When tetragonal YNbO4 is calculated with HSE06 hybrid DFT, the enthalpy of formation is -3.29 eV atom⁻¹.
When TlGeClF2 (P21/m) is calculated with r2SCAN+rVV10, the calculated density is 5.35 g/cm^3, the energy above the convex hull of competing phases is 48 meV/atom and the cohesive energy per atom is 3.70 eV atom⁻¹.
We ran r2SCAN meta-GGA on TbInTa2O8 (P2) and found that its energy above the convex hull of competing phases is 24 meV/atom.
When Na8Ni3Ga4 (P-3m1) is calculated with r2SCAN+rVV10, the enthalpy of formation is -0.15 eV atom⁻¹.
We ran r2SCAN meta-GGA on Y2AsTe (R-3m) and found that its net magnetization is 0.00 μ_B/atom.
When ZnIn2Te4 (I-42m) (start: r²SCAN) is calculated with GW (G0W0 from r2SCAN), the computed E_g is 1.68 eV. Experimentally, ZnIn2Te4 (I-4) has a band gap of 1.4 eV (indirect, photoconductivity).
When FeOCl-type TiNBr is calculated with r2SCAN, averaged at 300 K, the average effective mass of holes is 0.38 mₑ.
We ran r2SCAN meta-GGA on PdAgH (R3m) and found that its average volume per atom is 12.2 Å³/atom.
We ran r2SCAN+rVV10 on PbSn2Br6 (C2/m) and found that its calculated density is 5.37 g/cm^3, its energy above the convex hull of competing phases is 13 meV/atom and its cohesive energy per atom is 3.00 eV atom⁻¹.
We ran r2SCAN meta-GGA on CsNdNb2O7 (Pmc21) (remark: 4f moments left out) and found that its net magnetization is 0.00 μ_B/atom.
We ran r2SCAN meta-GGA on IrSbAs (P21/c) and found that its calculated density is 10.81 g/cm^3, its energy above the convex hull of competing phases is -30 meV/atom and its cohesive energy per atom is 4.70 eV atom⁻¹. In experiments on it, the density is 11.04 g/cm³ (arsenopyrite, 298 K).
We ran r2SCAN meta-GGA on Li2MgAl (F-43m) and found that its bulk resistivity at room temperature is 7.8 uOhm cm.
When CaCu3Zn2 (P6/mmm) is calculated with DFT (PBEsol), the net magnetization is 0.00 μ_B/atom.
When Hf2BSe (P63/mmc) (wavelength: 633, thickness: 10) is calculated with r2SCAN meta-GGA, the lowest of the three principal plasma energies is 2.11 eV, the reflectance at 633 nm is 47 %, the quasi-static Q_LSPR (−ε_1/ε_2) at 633 nm is 0.00, the L* is 71, the a* (CIE 1976 L*a*b*) is 1 and the color coordinate b* is 13.
We ran r2SCAN meta-GGA on K2CdSnS4 (I-4) and found that its electronic part of the relative permittivity (ε_el) is 4.20, its min. optical phonon freq. (Γ point) is 56 cm⁻¹, its highest zone-centre vibrational frequency including the LO shift is 378 cm⁻¹ and its average polar-mode frequency ⟨ω⟩ is 77 cm⁻¹.
When NaSH (P63mc) is calculated with r2SCAN meta-GGA, the r2SCAN electronic dielectric constant is 2.53.
When NaSc(CN2)2 (P2/m) is calculated with r2SCAN+rVV10, the ε(0) is 12.0.
When Ba5Nb8O18 (P4/mmm) is calculated with r2SCAN, for the best-conducting or the mean polarisation (remark: above a zero of ε1 at 1.55 eV that is too damped to count), the lowest plasmon energy for the most conductive or the average polarisation is 13.53 eV.
When Y2TeSe3 (Imm2) (wavelength: 633, thickness: 10) is calculated with r2SCAN, for the best-conducting or the mean polarisation, the lowest plasmon energy for the most conductive or the average polarisation is 2.45 eV.
When K3TaSe2S2 (Fmm2) is calculated with r2SCAN meta-GGA, the electronic part of the relative permittivity (ε_el) is 3.83.
We ran r2SCAN+rVV10 with independent particles and HSE06's gap on GeS (C2/m) and found that its high-frequency dielectric constant ε_∞ in the independent-particle approximation is 7.49, its polarization anisotropy of the absorption onset is 0.35 eV, its theoretical maximum solar cell efficiency for a film 500 nm thick is 12.9 % and its linear absorption coefficient at a wavelength of 589 nm is 0.53 per μm. Experimentally, GeS (Pnma) has an electronic permittivity of 14.8 (along c).
When NaLaSe2 (R-3m) (temperature: 300) is calculated with Boltzmann equation in PET-MAD, on a structure that the potential relaxed and DFT didn't, the MLIP-BTE fraction of phonon thermal conductivity arising from intermode tunneling at 300 K is 3 %, the Γ_4ph/Γ_total of heat-carrying modes (300 K, BTE, ML potential) is 13 % and the phonon MFP at 50% of cumulative κ_L at 300 K from the Boltzmann transport equation with an MLIP is 15.8 nm.
When NaGaS2 (C2/c) (window: 120 400) is calculated with r2SCAN meta-GGA, the ω_max(Γ) without LO-TO splitting is 400 cm⁻¹.
When Na2TiBr6 (P-31m) is calculated with r2SCAN meta-GGA, the calculated density is 3.69 g/cm^3, the energy above the convex hull of competing phases is 73 meV/atom and the cohesive energy per atom is 3.14 eV atom⁻¹.
We ran r2SCAN meta-GGA on MgCd2MoO6 (C2/m) and found that its calculated density is 6.40 g/cm^3 and its cohesive energy per atom is 4.60 eV atom⁻¹.
When SrCuZnH (P4/nmm) is calculated with r2SCAN meta-GGA, the enthalpy of formation is -0.26 eV atom⁻¹.
When LiPtBe2 (Fm-3m) is calculated with isotropic Eliashberg theory in PBEsol, the T_c (isotropic Migdal–Eliashberg) is 2.7 K.
When K2TiGeSe4 (Fddd) is calculated with r2SCAN+rVV10, the enthalpy of formation is -1.07 eV atom⁻¹.
We ran HSE06 hybrid DFT on RaAl2F8 (I-42m) and found that its computed minimum direct band gap is 9.20 eV.
We ran r2SCAN+rVV10 on KSbBr4 (Pnna) and found that its enthalpy of formation is -1.11 eV atom⁻¹.
We ran Boltzmann equation in PET-MAD, on a structure that the potential relaxed and DFT didn't on Cs2KLi3Sb2 (R3m) (temperature: 300) and found that its MLIP-BTE fraction of phonon thermal conductivity arising from intermode tunneling at 300 K is 23 %, its Γ_4ph/Γ_total of heat-carrying modes (300 K, BTE, ML potential) is 14 % and its phonon MFP at 50% of cumulative κ_L at 300 K from the Boltzmann transport equation with an MLIP is 1.9 nm.
When Li2GeF6 (P-31m) is calculated with r2SCAN meta-GGA, the enthalpy of formation is -2.95 eV atom⁻¹.